Simulation summary

- Al2 Ru1 Ti1 (F-43m), -1.2% biaxial strain parallel to (001): HSE theoretical VBM–CBM gap 0.86 eV
- Al2 Ga1 N3 (I-4m2), +0.8% [100] uniaxial strain: PET-OMat-S (machine-learned potential) V/N 11.1 Å3/atom
- ilmenite NiTiO3 (R-3), -1% [0001] uniaxial strain: rigid-ion Morse (force field) (remark: not the ground state; without LO-TO splitting) top zone-centre optical mode 810 cm^-1 [measured: unstrained NiTiO3 (R-3): highest zone-centre phonon = 705 cm⁻¹ (powder, Raman spectroscopy)]
- Al2 Pd1 (Fm-3m): LDA V/N 16.6 Å3/atom
- Ag1 Al1 Cd2 Se4 (I-42m): GGA-PBEsol elastic tensor component C13 49.60 GPa, elastic tensor component C33 67.08 GPa, elastic tensor component C44 23.28 GPa, isotropic Poisson ratio (VRH) 0.364, longitudinal acoustic velocity (polycrystalline average) 3.826 km s⁻¹, shear sound speed (polycrystalline) 1.767 km s⁻¹
- Sn2S2SeTe (P3m1): LDA+SOC density of electronic states g(E) within roughly 0.2 eV on either side of the Fermi level 0.225 states/eV per atom
- ordered YIn1.5Al1.5 (Pmmm): HSE12s (remark: doubtful: the k-mesh, or the interpolation on it, may be too coarse) density of electronic states g(E) within roughly 0.2 eV on either side of the Fermi level 0.392 states/eV per atom
- Ge1 Ti2 (I4/mcm): HSE12s density of electronic states g(E) within roughly 0.4 eV on either side of the Fermi level 0.409 states/eV per atom, maximum phonon frequency at Γ (simulation cell) 355.4 cm^-1
- Cd1 S7 Zn6 (R3m), under +1.8% shear between [11-20] and [0001]: HSE theoretical VBM–CBM gap 2.75 eV
- Ga2Al4N5P (P3m1): GGA-PBEsol V/N 12.0 Å3/atom
- Ag4 Ni1 Sn1 (C2/m): AM05 V/N 16.6 Å3/atom
- chalcopyrite AgAlSe2 (I-42d): HSE theoretical VBM–CBM gap 2.32 eV [measured: band gap = 2.55 eV (chalcopyrite)]